Calculated properties

[r²SCANh] VFeOsAl [F-43m]: mean atomic volume = 12 Å^3/atom
[r2SCAN] CoPt [R-3m]: mean atomic volume = 13 Å^3/atom; vs experimental value: CoPt (P4/mmm): volume 13.34 Å³/atom (diffraction)
[r2SCAN] Li4CaMg2Si2N6 [P-1]: mean atomic volume = 11 Å^3/atom
[r2SCAN] La3CuO2S3 [Pnma]: mean atomic volume = 19 Å^3/atom; vs experimental value: volume 19.20 Å³/atom (diffraction)